Compound  Space group  System  Theory  Remark  Result  observed
ω-Mo  -  -  PBEsol  -  volume 15.6 Å3/atom  Mo (Im-3m): volume = 15.59 Å³/atom (diffraction)
Rb₂AgCuTe₂ (rubidium silver copper telluride)  P6̄m2, #187  -  LDA  doubtful: it includes the strain energy of another functional's geometry  ΔH_f -0.52 eV per atom  -
Ti4Zn2ON  C2/m  2 + 2 superlattice  r2SCAN  -  volume 12.6 Å3/atom  -
KBaP (potassium barium phosphide)  F4̄3m, #216  -  HSE06  -  volume 37.1 Å3/atom  -